mercury zinc tin phosphide (Hg₂Zn₃Sn₅P₁₀) in Fdd2 by r²SCAN+rVV10 -> volume per atom 23 Å3/atom
indium chromium oxide (In₂Cr₃O₁₂) in Pbcn by DFT (r2SCAN) -> volume per atom 16 Å3/atom
lanthanum tungsten rhenium oxide (La₄W₅ReO₂₄) in P1, non-spin-polarized by hybrid DFT (HSE06) -> volume per atom 15 Å3/atom
barium nickel iridium oxide (Ba₂NiIrO₆) in P3m1 by r²SCAN+U -> volume per atom 13 Å3/atom
Li2MgO2 in Pmma by hybrid DFT (HSE06) -> volume per atom 10 Å3/atom
BN in Fmm2 by r²SCAN+D4 -> volume per atom 9 Å3/atom; vs experiment: BN (F-43m): volume = 5.91 Å³/atom (diffraction)
TeO₃ in Fd-3m by r²SCAN+rVV10 -> volume per atom 16 Å3/atom; vs experiment: TeO3 (R-3c): volume = 11.27 Å³/atom (diffraction)
TiWGe₂Sb₂ in P4mm by DFT (r2SCAN) -> volume per atom 18 Å3/atom
RaS in Cmcm by HSE06+D3 -> volume per atom 31 Å3/atom
AlWO₄F in C2/c by r²SCAN+rVV10 -> volume per atom 14 Å3/atom
copper rhodium telluride (CuRh₂Te₄) in C2/m by DFT (PBEsol) -> volume per atom 22 Å3/atom
potassium mercury selenide (K₂HgSe₂) in C2/m by r²SCAN+rVV10 -> volume per atom 34 Å3/atom
nickel manganese oxide (NiMnO₃) in R3c by hybrid DFT (HSE06) -> volume per atom 9 Å3/atom
intermetallic ThPt₅Al in P4/mmm by DFT (r2SCAN) -> volume per atom 18 Å3/atom
Nb₂SiS₄F₃ in Cm by vdW-DF3-opt2 -> volume per atom 20 Å3/atom
lutetium bismuth sulfide (Lu₃BiS₆) in C2/m by r²SCAN+rVV10 -> volume per atom 25 Å3/atom
Zn8P2SeS3Br2 in P-4 by hybrid DFT (HSE06) -> volume per atom 22 Å3/atom
1T-NiTe₂ by DFT (r2SCAN) -> volume per atom 23 Å3/atom; vs experiment: volume = 22.94 Å³/atom (diffraction)
lithium thallium zinc oxide (LiTlZn₂O₄) in Pmn2₁ by r²SCAN+rVV10 -> volume per atom 12 Å3/atom
Hf₃ZrSi₄O₁₆ in P-4m2 by DFT (r2SCAN) -> volume per atom 11 Å3/atom
intermetallic Rb₂Na in P6₃/mmc by r²SCAN+rVV10 -> volume per atom 75 Å3/atom
barium strontium niobium fluoride (BaSr₂Nb₆F₂₀) in C2/c by DFT (r2SCAN) -> volume per atom 16 Å3/atom
thallium vanadium oxide (TlV₃O₈) in Cmcm by DFT (r2SCAN) -> volume per atom 13 Å3/atom; vs experiment: TlV3O8 (P21/m): volume = 13.55 Å³/atom (diffraction)
copper tantalum sulfide (CuTa₃S₆) in Cmc2₁ by DFT (r2SCAN) -> volume per atom 19 Å3/atom
intermetallic MnCo₂Ga₃ in P-3m1 by DFT (r2SCAN) -> volume per atom 12 Å3/atom
NaOH in P2₁/m by r²SCAN+rVV10 -> volume per atom 10 Å3/atom; vs experiment: volume = 10.98 Å³/atom (diffraction)
Al4GeP3 in P-4m2 by DFT (PBEsol) -> volume per atom 21 Å3/atom
Na3C2As in R-3m by DFT (PBEsol) -> volume per atom 20 Å3/atom
In2SiO4F2 in Pnma by DFT (r2SCAN) -> volume per atom 12 Å3/atom
lead antimonide (PbSb) in Cmcm by r²SCAN+rVV10 -> volume per atom 31 Å3/atom
zinc-blende CoSe by r²SCAN+rVV10 -> volume per atom 21 Å3/atom; vs experiment: CoSe (P63/mmc): volume = 15.12 Å³/atom (diffraction)
NaBaHfSbO₆ in P2₁/m by hybrid DFT (HSE06) -> volume per atom 13 Å3/atom